Simulation summary

Calculations on AgMgCdInTe4 (I-4) with r2SCAN+rVV10 yield a shear modulus of 13 GPa and a Young's modulus of 36 GPa.
With DFT (r2SCAN), we obtain for CeCo2Zn (P63/mmc) a volume of 16 Å³/atom.
Calculations on Sr2Pt5Cu5 (Cmmm) with DFT (r2SCAN) yield an energy of formation of -0.4 eV/atom.
With HSE06, as a correction to r2SCAN+rVV10, we obtain for a (001)-oriented TlDyTe4 surface (P4/nbm) (remark: 4f levels left out) an ionisation energy by HSE06 of 3.52 eV and an electron affinity by HSE06 at the most stable face of 3.02 eV.
Calculations on a (100)-oriented Mg3NiO4 surface (I4/mmm) (on: cation) with r2SCAN+U yield an adsorption energy of H2O on a metal or metalloid ion of -0.62 eV, an adsorption energy of NH3 on a metal or metalloid ion of -0.64 eV and an adsorption energy of H2O on a metal or metalloid ion less that of NH3 of 0.02 eV.
Calculations on a (010)-oriented Ba2YGaTe5 surface (Cmc21) with r2SCAN+rVV10 yield an ionization energy of 5.0 eV.
With DFT-PBEsol, we obtain for Zn8Ti7SiN16 (P1) a shear modulus of 61 GPa and a Young's modulus of 164 GPa.
With r2SCAN+rVV10, we obtain for Sr2Bi2Se5 (P-3m1) a bulk modulus of 38 GPa.
Calculations on CsAlO2 (Fd-3m) with HSE06+D3 yield a volume of 16 Å³/atom. Experimentally, CsAlO2 (Fd-3m) has a volume of 16.60 Å³/atom (diffraction).
Calculations on WMo2NiB3 (Cmcm) with DFT (r2SCAN) yield a net moment of 0.0 μB/atom.
With r2SCAN+rVV10, we obtain for a (331)-oriented Fe2IrGa surface (F-43m) a surface energy of 2.3 J/m2.
Calculations on Cd2Ru2O7 (Fd-3m) with DFT (r2SCAN) yield an energy of formation of -1.2 eV/atom.
With the study of a defect (r2SCAN, against HSE06's band edges), we obtain for Y_Ti in Sr4Ti3O10 (I4/mmm) a defect's formation energy in mid-gap, under the growth that favours it of 1.59 eV.
With the study of a defect in HSE06 (with r2SCAN+rVV10's lattice and size correction), we obtain for Rh_Cd in ordered Cd0.2Zn0.8Te0.8Se0.2 (Imm2) a defect's acceptor level by HSE06, above the valence-band top of 1.20 eV and a defect's deepest level by HSE06, from the nearer band edge of 0.84 eV.
With DFT (r2SCAN), we obtain for NaInO2 (R-3m) a theoretical band gap of 2.7 eV. In the lab, NaInO2 (R-3m) shows a band gap of 3.9 eV (powder).
Calculations on BaSn3O4 (P-3m1) with DFT (r2SCAN) yield a volume of 23 Å³/atom.